Simulation summary

According to r2SCAN, a (111)-oriented Li5Ni4GaTi2O12 surface (space group C2, monoclinic) (remark: may be polar) has a surface energy σ of 1.3 J m-2.

At the HSE06 level, Ca2TaN3 (space group Cmc21, orthorhombic) shows a computed Eg of 4.0 eV.

According to r2SCAN, RhGa3 (space group Cmcm, orthorhombic) has a mean atomic volume of 16 Å^3/atom. In experiments on RhGa3 (Cmc21), the volume is 15.56 Å³/atom (diffraction).

According to r²SCAN+U, La3Co2NbO9 (space group P21/c, monoclinic) (temperature: 300) has a r2SCAN+U BTE 4ph share of heat-carrying phonon scattering at T = 300 K of 4.0 % and a thermal-conductivity-weighted median phonon mean free path Λ50 at 300 K (Boltzmann transport, r2SCAN with Hubbard U) of 40.0 nm.

At the r2SCAN level, PaGe3 (space group Pm-3m, cubic) shows a net magnetization of 0.0 μB per atom.

According to ensemble Monte Carlo (on r²SCAN's valleys corrected by HSE06), LiCuIn2Te4 (space group I-4, tetragonal) (bands: hse06, direction: fastest, kelvin: 300, field: 100, length: 50) has a maximum electron drift velocity of 0.96 10⁷ cm/s, an applied field needed to bring electrons to 90% of their highest drift velocity of 9.0 kV/cm, an electron velocity roll-off from the peak field Ep to 2E_p of 15 %, an electron drift velocity under an applied field of 100 kV/cm of 0.49 10⁷ cm/s, an average carrier energy for electrons under a 100 kV/cm applied field of 0.437 eV and an average electron velocity over the first 50 nm at 100 kV/cm of 1.85 10⁷ cm/s.

At the PBEsol level, Sc3Ge2Se3 (space group I4/mmm, tetragonal) shows a mean atomic volume of 20 Å^3/atom.

At the r²SCAN+rVV10 level, SrPbS2 (space group P4/mmm) shows a ΔHf of -1.6 eV atom⁻¹.